hybrid DFT (HSE06) run on Ca2Pd2Cu in Fdd2, orthorhombic finished: calculated E_gap = 0.00 eV
rMS-RPBEl run on Nb2IrS6 in C2/m, monoclinic finished: calculated E_gap = 0.00 eV
DFT-LDA run on B3InSb3As in Pmm2, orthorhombic finished: calculated E_gap = 0.00 eV
HISS run on Pb6S2Te3Se in Cm, monoclinic finished: calculated E_gap = 1.16 eV
HISS run on Cu2CrSe4 in I-42m, tetragonal, atomically thin sheet, layer count 1 finished: calculated E_gap = 1.28 eV
DFT (r2SCAN) run on Hf2ZrMo3N6 in P-62m, hexagonal, (10-10) surface plane, 4.4 Å slab finished: calculated E_gap = 0.00 eV
hybrid DFT (HSE06) run on Hf5ZrFeSn2 in Amm2, orthorhombic finished: calculated E_gap = 0.00 eV
DFT-LDA run on TlCl in Fm-3m, (001) surface, 9.5 Å film finished: calculated E_gap = 2.63 eV [experiment: bulk TlCl (Pm-3m): band gap 3.2 eV (single crystal, luminescence excitation spectra)]
DFT (PBEsol) run on LaPrAg2O5 in Cm, monoclinic finished: calculated E_gap = 0.00 eV
hybrid DFT (HSE06) run on AuCu2Zn in I4/mmm, tetragonal, (1 0 0) surface plane, 5.6 Å slab finished: calculated E_gap = 0.00 eV
DFT (PBEsol) run on HgZn4S2Te3 in R3m, rhombohedral, (11-20) surface plane, 4.1 Å slab finished: calculated E_gap = 2.26 eV
HSE12s run on TiVRuSn in F-43m, cubic, (1 1 0) surface plane, 11.1 Å slab finished: calculated E_gap = 0.00 eV
hybrid DFT (HSE06) run on Fe2Co4CGe2, (101)-oriented slab, approximately 12 Å thick, {111} in cubic notation finished: calculated E_gap = 0.00 eV
HSE12s run on Y2Ni2Ga in Immm, orthorhombic, (1 0 0) surface plane, 8.3 Å slab finished: calculated E_gap = 0.00 eV
hybrid DFT (HSE06) run on Rh6Al2B in Fm-3m, (111) surface, 13.5 Å film finished: calculated E_gap = 0.00 eV
DFT (r2SCAN) run on Au5In in P2/m, monoclinic, (1 1 0) surface plane, 11.4 Å slab finished: calculated E_gap = 0.00 eV